formula; space group; system; measured; theory; remark; result
PtAu3; C2/m; -1.2% biaxial strain in the (001) plane; -; DFT (PBEsol); without LO-TO splitting; highest phonon wavenumber at q = 0 (without LO–TO splitting) 175 cm⁻¹
Nb; Fd-3m; -; Nb (Im-3m): band gap = 0 eV (a metal, no gap); hybrid DFT (HSE06); -; calculated electronic band gap 0.00 eV
HfTiGe; I4/mmm; -; -; MS-PBEl; -; E_f -0.70 eV/atom
TaWGeSi3; P4mm; -; -; DFT (PBEsol); -; bulk modulus K 202 GPa
Ba2Sr2AsSbI2; P2/m; -; -; DFT (r2SCAN); -; V/N 41.7 A^3/atom
NaScSe2; R3m; -; -; DFT (PBEsol); -; static relative permittivity 17.4
Ti3Mo2Cu; P4/mmm; -; -; DFT (PBEsol); -; bulk modulus K 164 GPa
TaPtSe3Te; Cm; -2.4% biaxial strain in the (100) plane; -; rVV10; without LO-TO splitting; highest phonon wavenumber at q = 0 (without LO–TO splitting) 247 cm⁻¹
Mg2Sc2Ni; Fmmm; -; -; DFT (r2SCAN); doubtful: the k-mesh, or the interpolation on it, may be too coarse; V/N 20.3 A^3/atom
rock-salt ZrN; Fm-3m; +3% uniaxial strain along [111]; unstrained ZrN (Fm-3m): band gap = 0 eV (a metal, no gap); AM05; -; calculated electronic band gap 0.00 eV
Nb6RuAu; Pm-3; -; -; SevenNet-l3i5 (machine-learned potential); -; bulk modulus K 194 GPa
NaGeSb; P63mc; +2% biaxial strain in the (0001) plane; -; DFT (r2SCAN); -; "ΔE vs. the undeformed cell 5.430 meV/atom; mean in-plane normal stress in the tension-positive convention 1.484 GPa"
AgZnVO4; I-4; +1.6% biaxial strain in the (100) plane, other dimensions held; -; r2SCAN+rVV10; -; "ΔE vs. the undeformed cell 3.407 meV/atom; mean in-plane normal stress in the tension-positive convention 2.220 GPa"
cubic ZnSe; -; at 2 GPa; ZnSe (zinc blende, F-43m) at ambient pressure: highest zone-centre phonon = 205 cm⁻¹ (powder, 300 K, Raman scattering); DFT (r2SCAN); without LO-TO splitting; highest phonon wavenumber at q = 0 (without LO–TO splitting) 215 cm⁻¹
HfMo3N4; Pm-3m; -; -; hybrid DFT (HSE06); -; calculated electronic band gap 0.00 eV
ZrAgGa; P-6m2; on the lattice of ZrAgAl; -; DFT (r2SCAN); -; "average DOS within approximately ±0.2 eV of the Fermi level 0.592 states/eV per atom; average v_F 4.090 10⁵ m/s; ħω_p (directional average) 3.970 eV; basal-plane Drude plasma energy ħω_p 3.286 eV; ω_p ∥ c 5.068 eV; directionally averaged resistivity–mean free path product 14.82 10⁻¹⁶ Ω m²"
AgCu2PS4; Pmn2_1; +0.8% uniaxial strain along [010]; -; hybrid DFT (HSE06); -; calculated minimum vertical band gap 2.585 eV
HfCu2; P6/mmm; +2.25% biaxial strain in the (0001) plane, other dimensions held; -; hybrid DFT (HSE06); -; calculated electronic band gap 0.00 eV
Hg5Se2Te3; R3m; +1.5% uniaxial strain along [1-100], other dimensions held; -; DFT (r2SCAN); -; "ΔE vs. the undeformed cell 1.437 meV/atom; uniaxial stress (+ tensile, − compressive) 0.942 GPa"
Ag2ZnGeS2Se2; Fmm2; -; -; hybrid DFT (HSE06); -; V/N 23.4 A^3/atom
BaIrCl6; R-3m; -; -; r2SCAN+SOC; -; "maximum local spin moment 0.429 μB; highest atom-resolved orbital moment m_L in absolute value 0.415 μB"
Mg2ZnO3; Immm; at 2 GPa; -; hybrid DFT (HSE06); -; calculated electronic band gap 4.81 eV
Rh; R-3m; -; -; GFN1-xTB (tight binding); without LO-TO splitting; highest phonon wavenumber at q = 0 (without LO–TO splitting) 177 cm⁻¹
Cd2Zn2S3Te; R3m; -1% biaxial strain in the (0001) plane; -; Stillinger-Weber (force field); -; lowest q = 0 optical phonon frequency ν_opt (minus sign if imaginary) 48.44 cm⁻¹